First-principles data

compound	symmetry	method	V/N [A^3/atom]	measured
GdMgPd	P-62m	DFT (PBE)	22	volume = 21.88 Å³/atom (diffraction)
W₄TiC₅	R3m	DFT (r2SCAN)	10	-